First-principles data

| compound | symmetry | case | method | remark | result | experimental value |
|---|---|---|---|---|---|---|
| Sn₃O₄ | P2₁/c, monoclinic | -1% strain applied along the [001] axis | rVV10 | without LO-TO splitting | ω_max(Γ) 658 cm-1 | Sn3O4 (monoclinic, P21/c): highest zone-centre phonon = 700 cm⁻¹ (film, 295 K, Raman) |
| Sc₃Ru₂Al | P4/mmm, tetragonal | - | rev-vdW-DF2 | doubtful: it includes the strain energy of another functional's geometry | E_f -0.61 eV atom⁻¹ | - |
| Cu₄Zn₂SiGeS₈ | Pm, monoclinic | in the Cu₄Cd₂SiGeS₈ lattice | DFT-r2SCAN | without LO-TO splitting | ω_max(Γ) 473 cm-1 | - |
| Pd5PtCu2 | I4/mmm | - | PET-OMat-S (machine-learned potential) | - | transverse elastic wave velocity in the polycrystal 2.040 km/s; Debye temperature from elastic constants 280.5 K | - |
| CaCrOTe | Pmn2₁, orthorhombic | - | HISS | doubtful: it relaxed to a cell whose proportions differ from the given one's by over 8% | volume per atom 22.3 Å^3/atom | - |
| Li₆S₂Se | I4/mmm, tetragonal | biaxially strained by +1.5% in the (001) plane | DFT-HSE06 | - | computed lowest direct bandgap 4.401 eV | - |
| Ba₂PbS₃ | P3̄m1, trigonal | - | HISS | - | computed Eg 3.08 eV | - |
| La₃LuS₄ | Cmmm, orthorhombic | - | r²SCAN+SOC | - | D(E) averaged from about 0.2 eV below to about 0.2 eV above EF 0.484 states/eV per atom | - |